DFT results

| Formula | Symmetry | Case | Theory | Remark | Result | experiment |
|---|---|---|---|---|---|---|
| rhombohedral La2TiFeO6 | R-3 | +1% (0001) biaxial strain | DFT-PBEsol | - | volume 12 Å³/atom | - |
| trigonal ordered Sn1.5Ge0.5C | P3m1 | - | revTPSS | - | density of states within about 0.4 eV of the Fermi level 0.194 states/eV per atom | - |
| cubic LiGaF4 | P-43m | - | rSCAN | - | electron effective mass 0.72 m_e | - |
| hexagonal molybdenum disilicide (MoSi2) | P6_222 | in the unit cell of CrSi2 | DFT-PBEsol | doubtful | density of states within about 0.2 eV of the Fermi level 0.024 states/eV per atom | - |
| hexagonal TaSiC2 | P6_3mc | - | revPBE | doubtful: it includes the strain energy of another functional's geometry | formation energy 0.1 eV/atom | - |
| monoclinic K3CrGe2O7 | C2/c | - | PBE+U | - | largest spin moment on one atom 2.920 μB | - |
| rhombohedral W4Nb | R-3m | - | LAK | - | density of states within about 0.2 eV of the Fermi level 0.351 states/eV per atom | - |
| V2N | P-3m1 | - | DFT-PBEsol | - | density 6.244 g/cm³; mean distance to the nearest neighbour 1.976 Å; lattice constant a 2.852 Å; lattice constant c 4.376 Å; mean distance from the V site to its 3 nearest neighbours 1.976 Å | V2N (P-31m): density 5.99 g/cm³ (specific gravity) |
| tetragonal VNbO4 | I-4m2 | +1% (100) biaxial strain | DFT-PBE | - | density of states within about 0.2 eV of the Fermi level 0.527 states/eV per atom; spin polarisation near the Fermi level 89.07 %; largest spin moment on one atom 1.382 μB | - |
| orthorhombic TiWCoAl3 | Amm2 | - | DFT-PBEsol | - | computed band gap 0.0 eV | - |
| trigonal ordered In0.5Sc0.5N | P3m1 | - | DFT (LDA) | doubtful | hole mass (harmonic mean over directions) 0.589 m_e | - |
| monoclinic ordered Sn0.5Si0.5O2 | P2 | -1.2% (100) biaxial strain | MACE-MPA-0 (machine-learned potential) | - | volume 15 Å³/atom | - |
| Bi2Te2S | - | two-dimensional (2D) nanosheet | RPBE+D3 | - | electron affinity 4.4 eV | - |
| hexagonal ThRh2 | P6_3/mmc | at p = 6 GPa | DFT-r2SCAN | - | volume 18 Å³/atom | ThRh2 (P63/mmc) at ambient pressure: volume 18.09 Å³/atom (diffraction) |
| trigonal CdHgZnSe3 | P3m1 | - | PET-OMat-S+D3(BJ) (machine-learned potential) | - | shear modulus (Hill average) 16.59 GPa; Young's modulus (Hill average) 44.95 GPa; elastic constant C11 71.96 GPa; elastic constant C12 41.63 GPa; elastic constant C13 36.26 GPa; elastic constant C33 92.09 GPa | - |
| cubic tantalum (Ta) | Im-3m | - | DFT-PBE | - | volume 18 Å³/atom | volume 18.06 Å³/atom (diffraction) |
| GaInAsBi | P3m1 | - | PBE+D3 | - | formation energy -0.1 eV/atom | - |
| orthorhombic W2MoO9 | Cmmm | - | DFT-PBE | - | lattice constant a 7.444 Å; lattice constant b 12.87 Å; lattice constant c 3.823 Å; density 5.508 g/cm³; mean distance to the nearest neighbour 1.912 Å | - |
| ReO3-type tungsten trioxide | - | +0.75% (110) biaxial strain | SevenNet-0 (machine-learned potential) | - | volume 15 Å³/atom | unstrained WO3 (P21/c): volume 13.24 Å³/atom (diffraction) |
| orthorhombic Al3NP2 | C222 | +2% [100] uniaxial strain | DFT-PBEsol | - | volume 17 Å³/atom | - |
| rhombohedral YGaN2 | R-3m | - | DFT-HSE06 | - | computed band gap 2.6 eV | - |
| trigonal Ag2CuSn | P3m1 | at p = 5 GPa | DFT-PBE | - | density of states within about 0.2 eV of the Fermi level 0.310 states/eV per atom | - |
| ordered Sn0.5Ge0.5HfO3 | - | two-dimensional (2D) nanosheet, biaxially strained in plane by +1% | DFT-r2SCAN | - | hole mass (harmonic mean over directions) 1.365 m_e; energy relative to the unstrained cell 2.127 meV/atom; mean in-plane stress, positive in tension 1.547 N/m | - |
| Sr2TiSnO6 | I4/m | - | DFT (LDA) | - | formation energy -3.1 eV/atom | - |
| monoclinic ordered ScTa0.5Nb0.5O4 | P2 | - | optB88-vdW | doubtful | hole mass (harmonic mean over directions) 2.495 m_e | - |
| CaSe2 | I4/mmm | - | DFT (LDA) | - | volume 24 Å³/atom | - |
| WSeTe | - | two-dimensional (2D) nanosheet | DFT-PBE | - | mean distance to the nearest neighbour 2.617 Å; height between the outermost atoms 3.496 Å; lattice constant a 3.431 Å; mean distance from the W site to its 6 nearest neighbours 2.644 Å | - |
| tetragonal Sr2RhO2S2 | I4/mmm | - | MACE-MPA-0 (machine-learned potential) | - | volume 19 Å³/atom | - |
| rhombohedral AgAlSSe | R3m | - | DFT (LDA) | - | volume 22 Å³/atom | - |
| tetragonal ordered Sn0.5Ge0.5C7 | P-4m2 | -0.5% (001) biaxial strain | MACE-MPA-0 (machine-learned potential) | - | volume 7 Å³/atom | - |
| tetragonal EuCo2Si2 | I4/mmm | -1% (001) biaxial strain | DFT-PBE | - | volume 15 Å³/atom | - |
| ω-Zr | P6/mmm | - | DFT-PBE | - | density of states within about 0.2 eV of the Fermi level 0.945 states/eV per atom | - |